When tetragonal NaAgZnSiTe$_{4}$ (I$\bar{4}$, No. 82) is calculated with HSE06, the calculated band gap is 2.12 eV. We ran PBEsol on tetragonal NaCa$_{2}$SbO (P4/mmm, No. 123) (remark: doubtful) and found that its mean electronic relative permittivity is 10.66, its mean lattice thermal conductivity at 300 K is 5.107 W/(m K), its lattice thermal conductivity across the c axis at 300 K is 5.350 W/(m K), its lattice thermal conductivity along the c axis at 300 K is 4.622 W/(m K), its mean lattice thermal conductivity at 300 K with a single isotope of each element is 5.160 W/(m K) and its long-wavelength refractive index (mean over directions) is 3.266. We ran PBEsol on monoclinic Li$_{2}$SnMg$_{2}$Te$_{4}$ (C2/m, No. 12) (remark: doubtful) and found that its mean electronic relative permittivity is 8.907 and its long-wavelength refractive index (mean over directions) is 2.985. When MgTiRhGa (F-43m) is calculated with PBEsol, the bulk modulus is 143 GPa. When trigonal Mg$_{2}$Sc$_{2}$S$_{2}$Se$_{3}$ (P$\bar{3}$m1, No. 164) is calculated with PET-OMat-S+D3(BJ) (machine-learned potential), the lowest optical phonon at the zone centre (negative if imaginary) is -27.59 cm⁻¹. We ran r2SCAN on AuB (P-3m1) (on the lattice of PtB) and found that its density of states within about 0.2 eV of the Fermi level is 0.429 states/eV per atom and its mean Fermi velocity is 6.811 10⁵ m/s. When tetragonal ZnTl$_{2}$SiSe$_{4}$ (I$\bar{4}$2m, No. 121) is calculated with SOGGA11 (remark: doubtful: it relaxed to a cell whose proportions differ from the given one's by over 8%; without LO-TO splitting), the highest zone-center phonon frequency is 412 cm⁻¹. When MgScCu4 (F-43m) (on the lattice of MgYCu4) is calculated with MS-B86bl, the density of states within about 0.2 eV of the Fermi level is 0.518 states/eV per atom. When Mg2PAt (I-42d) is calculated with r2SCAN, the hole mass (harmonic mean over directions) is 1.141 m_e. We ran PET-MAD-S 1.6 (machine-learned potential) on BaZn3Al4 (P4/mmm) and found that its volume is 20.1 Å³ per atom. We ran PBEsol on tetragonal CaMn$_{2}$Si$_{2}$N (I4/mmm, No. 139) (remark: not the ground state) and found that its lowest optical phonon at the zone centre (negative if imaginary) is 140.5 cm⁻¹. When rhombohedral Sr$_{2}$GeI$_{6}$ (R$\bar{3}$m, No. 166) is calculated with rVV10, the volume is 41.9 Å³ per atom. We ran sX-LDA on cubic ScZrRuZn (F$\bar{4}$3m, No. 216) and found that its density of states within about 0.2 eV of the Fermi level is 0.588 states/eV per atom. When rhombohedral Ga$_{4}$BAs$_{3}$Sb$_{2}$ (R3m, No. 160) is calculated with PBEsol, the bulk modulus is 65 GPa. When alpha-AgGaO2 (R-3m) (at 5 GPa) is calculated with r2SCAN, the volume is 11.7 Å³ per atom. As measured, AgGaO2 (Pna21) at ambient pressure has a volume of 13.59 Å³/atom (293 K, diffraction). When orthorhombic Hf$_{3}$MoC$_{4}$ (Cmmm, No. 65) is calculated with PBEsol (remark: without LO-TO splitting), the highest zone-center phonon frequency is 717 cm⁻¹. When trigonal TiPtS$_{2}$Se$_{2}$ (P$\bar{3}$m1, No. 164) is calculated with r2SCAN+D3(BJ), the density of states within about 0.2 eV of the Fermi level is 0.250 states/eV per atom. We ran PET-OMat-S (machine-learned potential) on KLi2Ag2NBr2 (R-3m) and found that its formation energy is -0.52 eV per atom. We ran r2SCAN-L on monoclinic CdMgZnSSe$_{2}$ (Cc, No. 9) (+1.5% [010] uniaxial strain) and found that its calculated smallest direct gap is 1.907 eV. When monoclinic Sr$_{2}$Zn$_{2}$In$_{2}$GaPb$_{3}$ (C2, No. 5) is calculated with PBEsol, the bulk modulus is 42 GPa. When tetragonal BaMgAsBr (P4/nmm, No. 129) is calculated with HSE06, the calculated band gap is 1.83 eV. When monoclinic Pb$_{2}$Sn$_{3}$HgS$_{6}$ (Cm, No. 8) is calculated with SevenNet-l3i5 (machine-learned potential), the shear modulus (Hill average) is 14.31 GPa, the Young's modulus (Hill average) is 36.81 GPa, the Poisson's ratio (Hill average) is 0.286, the longitudinal speed of sound in a polycrystal is 2.774 km/s, the transverse speed of sound in a polycrystal is 1.518 km/s and the elastic Debye temperature is 170.2 K. When MgHgBeS3 (Imm2) (-4.5% biaxial strain in the (001) plane) is calculated with HSEsol+SOC, the lowest optical phonon at the zone centre (negative if imaginary) is 32.83 cm⁻¹. We ran PET-OMat-S (machine-learned potential) on Pt9AlGa2 (P-3m1) and found that its bulk modulus is 210 GPa. When PdCuBiO (P4/nmm) is calculated with HSE06, the density of states within about 0.2 eV of the Fermi level is 0.409 states/eV per atom, the elastic constant C11 is 122.3 GPa, the elastic constant C12 is 90.91 GPa, the elastic constant C13 is 33.23 GPa, the elastic constant C33 is 36.08 GPa and the elastic constant C44 is -0.56 GPa. When tetragonal MoIrZn (P4mm, No. 99) is calculated with AM05, the volume is 14.2 Å³ per atom. When rhombohedral CaAl$_{2}$ZrO$_{6}$ (R3, No. 146) is calculated with MACE-MPA-0+D3(BJ) (machine-learned potential), the bulk modulus is 155 GPa. We ran optB86b-vdW on monoclinic Cs$_{2}$KPdCl$_{5}$F (Cm, No. 8) (remark: doubtful: the average over energy may be far from the value at the Fermi level itself, and can even change the other way) and found that its density of states within about 0.2 eV of the Fermi level is 0.509 states/eV per atom. We ran rev-vdW-DF2 on trigonal ordered Hf$_{0.5}$Ti$_{0.5}$SeTe (P$\bar{3}$m1, No. 164) and found that its volume is 26.1 Å³ per atom. When tetragonal CoPt$_{3}$Ni$_{4}$ (P4/mmm, No. 123) is calculated with r2SCAN, the formation energy is -0.08 eV per atom. When SnP (R3m) is calculated with HSE06+D3(BJ) (remark: doubtful), the calculated band gap is 0.21 eV. We ran HSE06 on gamma-TiCu (P4/nmm) (+1.5% shear strain between [100] and [001]) and found that its calculated band gap is 0.00 eV.